Compound  Symmetry  System  Method  Remark  Result  lab value
Al4PAs2Sb  I-42m  under uniaxial strain of +3% in the [100] direction  GFN1-xTB (tight binding)  -  frequency of the lowest Γ-point optical mode (negative values denote imaginary frequencies) 46.71 1/cm  -
ZrYSb  P4/nmm  -  SevenNet-0 (machine-learned potential)  -  frequency of the lowest Γ-point optical mode (negative values denote imaginary frequencies) 65.16 1/cm  -
Zn3CdSeTe3  Amm2  -0.5% biaxial strain parallel to (010)  DFT-PBEsol  -  frequency of the lowest Γ-point optical mode (negative values denote imaginary frequencies) 37.39 1/cm  -
RhSrLiF6  P312  -  HISS  -  frequency of the lowest Γ-point optical mode (negative values denote imaginary frequencies) 99.16 1/cm  -
C15 NbCr2  Fd-3m  -1.2% uniaxial strain along [110]  DFT-HSE06  -  frequency of the lowest Γ-point optical mode (negative values denote imaginary frequencies) 197.8 1/cm  -
Pb5Sn3  P-43m  -  DFT-HSE06  -  frequency of the lowest Γ-point optical mode (negative values denote imaginary frequencies) 14.43 1/cm  -
Al2Ga2NSb3  Cm  -  DFT-r2SCAN  -  frequency of the lowest Γ-point optical mode (negative values denote imaginary frequencies) -71.06 1/cm  -
Y3AsTe2  P-3m1  -  DFT-HSE06  -  frequency of the lowest Γ-point optical mode (negative values denote imaginary frequencies) 83.39 1/cm  -
Ag2MgSiSe4  I-42m  under uniaxial strain of +3% in the [001] direction  PET-MAD-S 1.6 (machine-learned potential)  -  frequency of the lowest Γ-point optical mode (negative values denote imaginary frequencies) 43.85 1/cm  -
B2 AlRu  -  under uniaxial strain of -3% in the [111] direction  DFT-PBEsol  -  frequency of the lowest Γ-point optical mode (negative values denote imaginary frequencies) 312.7 1/cm; e-ph resistivity at room temperature (I ∥ ab) 6.591 uOhm cm; phonon contribution to the c-axis resistivity at room temperature 6.226 uOhm cm; dimensionless electron–phonon coupling λ_el-ph 0.359; mean free path of electrons at room temperature 9.111 nm  unstrained AlRu (Pm-3m): resistivity 14.3 μΩ cm (polycrystal, 300 K, van der Pauw)
InGa2SbN4  R3m  -  DFT-r2SCAN  -  frequency of the lowest Γ-point optical mode (negative values denote imaginary frequencies) -35.55 1/cm  -
Rb2AuI  R3m  -  DFT-r2SCAN  -  frequency of the lowest Γ-point optical mode (negative values denote imaginary frequencies) 41.15 1/cm  -
Pt2ZrMgSr  I-4m2  -  HSE12s  -  frequency of the lowest Γ-point optical mode (negative values denote imaginary frequencies) 92.95 1/cm  -
AlHCl  I4/mmm  on the lattice of InHCl  DFT-r2SCAN  -  frequency of the lowest Γ-point optical mode (negative values denote imaginary frequencies) -39.59 1/cm; relative permittivity ε_r (electronic contribution, averaged over directions) 3.601; zero-frequency electronic refractive index (directional average) 1.898; optical birefringence (extraordinary minus ordinary) -0.334  -
TaFePtPd  I-4m2  -  DFT-r2SCAN  -  frequency of the lowest Γ-point optical mode (negative values denote imaginary frequencies) 122.1 1/cm  -
CdScS2  R-3m  -  DFT-HSE06  -  frequency of the lowest Γ-point optical mode (negative values denote imaginary frequencies) 29.88 1/cm  -
alpha-SnS  -  (001)-plane biaxial strain: +3%, cell clamped out of plane  MACE-MPA-0 (machine-learned potential)  -  frequency of the lowest Γ-point optical mode (negative values denote imaginary frequencies) 24.11 1/cm  -
TiHf2Se3S3  P1  under 1.5 GPa  r2SCAN+D3(BJ)  -  frequency of the lowest Γ-point optical mode (negative values denote imaginary frequencies) 60.05 1/cm  -
YCrF6  R-3  -  DFT-HSE06  -  frequency of the lowest Γ-point optical mode (negative values denote imaginary frequencies) 16.37 1/cm  -
Al2CaSe4  I422  -  PET-OMat-S+D3(BJ) (machine-learned potential)  -  frequency of the lowest Γ-point optical mode (negative values denote imaginary frequencies) 57.91 1/cm; orientation-averaged phonon thermal conductivity at room temperature 2.129 W/mK; lattice thermal conductivity κ_⊥ (normal to c) at room temperature 1.320 W/mK; lattice contribution to the c-axis thermal conductivity at room temperature 3.745 W/mK; average lattice thermal conductivity of the isotopically pure crystal at room temperature 2.156 W/mK  -
Sc2GeSb2Te7  P-3m1  +1% biaxial strain parallel to (0001)  rVV10  -  frequency of the lowest Γ-point optical mode (negative values denote imaginary frequencies) 14.65 1/cm  -
β-As2Te3  R-3m  -4.5% uniaxial strain along [0001], other dimensions held  CHGNet 0.3.0+D3(BJ) (machine-learned potential)  -  frequency of the lowest Γ-point optical mode (negative values denote imaginary frequencies) 32.82 1/cm  -
Tl2Ca2SrAs4  C2/m  -  DFT-r2SCAN  -  frequency of the lowest Γ-point optical mode (negative values denote imaginary frequencies) 42.10 1/cm  -
SnTeS4  P2/m  -  BEEF-vdW  -  frequency of the lowest Γ-point optical mode (negative values denote imaginary frequencies) 50.80 1/cm  -
PdMoTiHf  P4mm  -  DFT-r2SCAN  -  frequency of the lowest Γ-point optical mode (negative values denote imaginary frequencies) 97.71 1/cm  -
Ga2CuLiSe4  I-42m  cell parameters taken from LiCuAl2Se4  DFT-r2SCAN  -  frequency of the lowest Γ-point optical mode (negative values denote imaginary frequencies) 70.60 1/cm  -
Au2LiNaF8  C2/m  +3.6% biaxial strain parallel to (001)  DFT-HSE06  doubtful: two programs disagree under PBEsol  frequency of the lowest Γ-point optical mode (negative values denote imaginary frequencies) -115.6 1/cm  -
Zn4Cd2MgO7  Cm  -0.5% biaxial strain parallel to (001)  DFT-r2SCAN  -  frequency of the lowest Γ-point optical mode (negative values denote imaginary frequencies) 66.34 1/cm  -
AgPtCa6  Amm2  under uniaxial strain of +1.5% in the [010] direction  PET-OMAD-S (machine-learned potential)  -  frequency of the lowest Γ-point optical mode (negative values denote imaginary frequencies) 54.58 1/cm  -
Al4GaNAs4  I-4  -  DFT-HSE06  -  frequency of the lowest Γ-point optical mode (negative values denote imaginary frequencies) 116.1 1/cm  -
Ca6Se3S2  C2/m  -  DFT-HSE06  -  frequency of the lowest Γ-point optical mode (negative values denote imaginary frequencies) 108.2 1/cm  -
Zn3Mg2Te5  I-4m2  under uniaxial strain of -0.75% in the [110] direction  DFT-r2SCAN  -  frequency of the lowest Γ-point optical mode (negative values denote imaginary frequencies) 34.75 1/cm; relative permittivity ε_r (electronic contribution, averaged over directions) 6.544; zero-frequency electronic refractive index (directional average) 2.558  -